formula	space group	case	theory	remark	result	lab value
cubic potassium tantalum oxide	-	-1% biaxial strain parallel to (001)	r²SCAN	-	calculated band gap 2.61 eV	KTaO3 (Pm-3m): band gap = 3.6 eV (n-type)
Ge4S2SeTe	Pm	-	r²SCAN+rVV10	-	formation energy from the elements -0.19 eV per atom	-
CaCuOS	Pmmm	at 5 GPa	MACE-MPA-0 (machine-learned potential)	-	atomic volume 15.8 Å³ per atom	-
tetragonal SrMnSi	P4/nmm	fixed CaMnSi cell	PBEsol	-	magnetic moment 0.56 μ_B/atom	-
orthorhombic ordered W0.75Mo0.25Se2	Pmm2	+1.5% biaxial strain parallel to (010)	r²SCAN+rVV10	-	calculated band gap 0.87 eV	-
Y3CF5	P-62m	-	PET-OMAD-S (machine-learned potential)	-	atomic volume 14.2 Å³ per atom	-
trigonal YAl2Si2	P-3m1	-	WC	-	electronic DOS in a window of about ±0.2 eV centered on the Fermi energy 0.326 states/eV per atom	-
hexagonal ordered W0.5Mo0.5S2	P-6m2	-	GLLB-SC	-	hole effective mass (harmonic mean over directions) 0.670 mₑ	-
orthorhombic ordered PdSi0.5Ge0.5	Pmc21	-	PBE	-	formation energy from the elements -0.48 eV per atom	-
orthorhombic GaAlAsSb	Pmm2	-	HSEsol	doubtful: the step to a band edge, which was taken from another method's bands, may not hold here	calculated minimum direct band gap 0.977 eV	-
tetragonal MnFe2Ni2	P4/mmm	[001] axis strained by -2.25%, remaining dimensions unchanged	PBE	doubtful	mean nearest-neighbour distance 2.489 Å; minimum first-shell distance around Ni 2.489 Å; maximum first-shell bond length around nickel 2.501 Å	-
In2Ga2AlP5	R3m	-	SCAN	-	calculated minimum direct band gap 1.254 eV	-
cubic perovskite barium titanium oxide	-	-	r²SCAN	-	atomic volume 12.8 Å³ per atom	volume = 12.87 Å³/atom (diffraction)
3C-silicon carbide	-	-	LDA	-	calculated minimum direct band gap 4.512 eV	smallest direct gap = 6.0 eV (cubic, 300 K)
orthorhombic InGaAlN3	Imm2	+3.6% biaxial strain parallel to (001)	PBEsol	-	atomic volume 12.6 Å³ per atom	-
rhombohedral InGaAl2O6	R3	[11-20] axis strained by +3%, remaining dimensions unchanged	SevenNet-0+D3(BJ) (machine-learned potential)	-	energy difference ΔE with respect to the unstrained lattice 9.552 meV/atom; longitudinal stress in uniaxial tension (+) or compression (−) 10.14 GPa	-
rhombohedral NiZn2MoO6	R3	-	PBE+U	-	magnetic moment 0.00 μ_B/atom	-
monoclinic CuScBr4	C2/m	-	LDA	-	atomic volume 24.4 Å³ per atom	-
tetragonal Na4ZnTe2Cl2	I4/mmm	-	SevenNet-l3i5 (machine-learned potential)	-	C44 7.04 GPa	-
CaCu5-type LaCo5	-	[1-100] axis strained by -1.5%, remaining dimensions unchanged	PET-OMat-S (machine-learned potential)	-	energy difference ΔE with respect to the unstrained lattice 1.351 meV/atom; longitudinal stress in uniaxial tension (+) or compression (−) -2.100 GPa	-
CuScCr2Se6	R3	-	SevenNet-0 (machine-learned potential)	-	C11 69.14 GPa; C12 26.20 GPa; C13 24.69 GPa; C33 39.71 GPa; C44 0.23 GPa	-
TiZrSe2Te2	-	ultrathin sheet	PBEsol	-	work function 5.13 eV	-
BN	Fmm2	-0.75% biaxial strain in the (010) plane	LDA	-	energy difference ΔE with respect to the unstrained lattice 3.480 meV/atom; average in-plane stress (tensile positive) -8.564 GPa	-
tetragonal CaMnSe2	I41/amd	-	LDA (VWN)	-	magnetic moment 0.00 μ_B/atom	-